Simulation summary

In2GaP2Sb [I-4m2] by r2SCAN meta-GGA → average volume per atom 26.6 Å^3/atom
Ga2AlN3 [P-3m1] by DFT (PBEsol) → average volume per atom 9.0 Å^3/atom
TiPtSi [F-43m], at a pressure of 2 GPa by SCAN+rVV10 → average volume per atom 16.3 Å^3/atom
CdGeBi2 [I-42d] by OFR2 → average volume per atom 33.9 Å^3/atom
VGeS4 [I4_1md] by BEEF-vdW → average volume per atom 19.7 Å^3/atom
RbScZnBr6 [P312] by DFT-LDA (remark: doubtful: it relaxed to a cell whose proportions differ from the given one's by over 8%) → average volume per atom 29.4 Å^3/atom
Ta2V3 [Fmmm], at 12 GPa by HSE12s → average volume per atom 14.4 Å^3/atom
4H-SiC, at a pressure of 5 GPa by DFT (PBEsol) → average volume per atom 10.1 Å^3/atom; vs lab value: SiC (R3m) at ambient pressure: volume 10.35 Å³/atom (diffraction)
ZnCdAs2P2 [P1] by DFT-LDA → average volume per atom 20.7 Å^3/atom
V6IrGa [Pm-3] by PET-OMat-S (machine-learned potential) → average volume per atom 13.7 Å^3/atom
TaW5 [Cmmm], at a pressure of 6 GPa by DFT (PBEsol) → average volume per atom 15.6 Å^3/atom
ScW2B4 [Immm] by r2SCAN+rVV10+SOC → average volume per atom 9.9 Å^3/atom
A15 V3Ge, [110] axis strained uniaxially by -1.2% by SevenNet-0 (machine-learned potential) → average volume per atom 13.5 Å^3/atom; vs lab value: unstrained V3Ge (Pm-3n): volume 13.61 Å³/atom (diffraction)
NbPt [Amm2], -0.5% uniaxial strain along [001] by r2SCAN+SOC → average volume per atom 16.5 Å^3/atom
In3Ga [Pm-3m] by WC → average volume per atom 23.5 Å^3/atom
Mg4Pt3AuGa2 [C2] by DFT (PBEsol) → average volume per atom 17.6 Å^3/atom
Pt6Te3Se [R3] by DFT (PBEsol) → average volume per atom 20.2 Å^3/atom
Cs2KCo3Se6 [C2/m], ε_biax = +1.2% in the (100) plane by DFT (PBEsol) → average volume per atom 22.3 Å^3/atom
B2 LuZn [Pm-3m] by PET-OMat-S (machine-learned potential) → average volume per atom 21.3 Å^3/atom; vs lab value: volume 21.27 Å³/atom (diffraction)
Nb4MoC2N3 [P-6m2] by HSEsol → average volume per atom 10.5 Å^3/atom
Bi2Se3 [P-3m1] by HSE06+D3(BJ) → average volume per atom 27.8 Å^3/atom; vs lab value: Bi2Se3 (R-3m): volume 28.38 Å³/atom (diffraction)
GdTlS2 [R-3m] by HSE06 hybrid DFT → average volume per atom 27.0 Å^3/atom
Li2ThGeSe4 [P2/m] by PET-MAD-S 1.6 (machine-learned potential) → average volume per atom 23.4 Å^3/atom
Lu2WMo [P4mm] by r2SCAN meta-GGA → average volume per atom 21.4 Å^3/atom
Be3ZnS3Se [R3m] by r2SCAN meta-GGA → average volume per atom 16.4 Å^3/atom
Cs2AlH5 [P4/mmm] by HSE12 → average volume per atom 19.7 Å^3/atom
FrPtO2 [Cmcm] by HISS → average volume per atom 25.8 Å^3/atom
AgZrSe2 [P-3m1] by HISS → average volume per atom 21.6 Å^3/atom
In5As4Sb [Imm2] by GFN1-xTB (tight binding) → average volume per atom 29.3 Å^3/atom
La4Zn2O [I4/mmm] by DFT (PBEsol) → average volume per atom 25.8 Å^3/atom
ZrCuGa5 [P4/mmm] by mBEEF → average volume per atom 16.5 Å^3/atom
CaPd2GeAs [Fmm2] by OFR2 → average volume per atom 18.5 Å^3/atom